First-principles data

In experiments on AgSbS2 (miargyrite, monoclinic, Cc), the band gap is 1.72 eV (powder, diffuse reflectance spectroscopy). HSE06 hybrid DFT predicts that monoclinic silver antimony sulfide in No. 11 has a theoretical band gap E_g of 1.43 eV.
r2SCAN meta-GGA gives rhombohedral Sc₃Ni₂ in No. 148 a Fermi-level DOS projected onto Sc 3d orbitals (per eV per Sc atom) of 1.31 and a Fermi-level DOS projected onto Ni 3d orbitals (per eV per Ni atom) of 0.38.
HSE06 hybrid DFT predicts that Ti2O3F in Pmn21 has a size of the largest magnetic moment inside any titanium atomic sphere of 0.49 Bohr magnetons.
r2SCAN meta-GGA gives the Mössbauer hyperfine parameters of 119Sn in monoclinic Zr₂GaSn in No. 11 a Sn isomer shift δ (vs. CaSnO₃ or SnO₂) of 1.70 mm/s, an electric quadrupole splitting at the tin nucleus of 0.57 mm/s, a tin electric field gradient (V_zz) of -6.73 ×10²¹ V/m² and an EFG asymmetry (Sn) of 0.38.
r2SCAN meta-GGA gives monoclinic Ag₃Cu₂PuO₆ in No. 12 a net spin moment of 0.00 μB per atom.
r²SCAN+rVV10 gives triclinic C₁₁H₁₇ClO₃Pd in No. 2 a conduction-band effective mass of 7.00 m0.
r2SCAN meta-GGA gives tetragonal LaMgGeF in No. 129 an atomic volume of 20.1 A^3/atom.
r2SCAN meta-GGA gives BaCuZnSi2 in I-4m2 a plasma frequency ω_p of 4.68 eV, a square root of the mean-square Fermi velocity of 7.20 ×10⁵ m/s, a λ × ρ_0 of 16.7 ×10⁻¹⁶ Ω m², a minimum plasma energy ħω_p of 4.32 eV, a maximum plasma frequency of 4.85 eV and a ρλ along the most favorable axis of 16.4 ×10⁻¹⁶ Ω m².
HSE06 hybrid DFT gives monoclinic C₇H₁₀O₆ in No. 4 a theoretical band gap E_g of 6.29 eV.
r2SCAN meta-GGA predicts that tetragonal CaAgZnGa₂ in No. 119 has an imaginary dielectric function ε_2 (interband only) at 3 eV of 11 and an imaginary dielectric function ε_2 (interband only) at 5 eV of 5.5.
r²SCAN+rVV10 gives rhombohedral FrRb₄I₅ in No. 166 a mean net atomic charge of Fr from Bader analysis of 0.81 e, a mean net atomic charge of Rb from Bader analysis of 0.82 e and a mean net atomic charge of I from Bader analysis of -0.82 e.
r2SCAN meta-GGA gives monoclinic La₃Ag₂Sn₄ in No. 12 an avg. Bader vol. (La) of 25.0 Å^3, an avg. Bader vol. (Ag) of 24.8 Å^3 and an avg. Bader vol. (Sn) of 32.0 Å^3.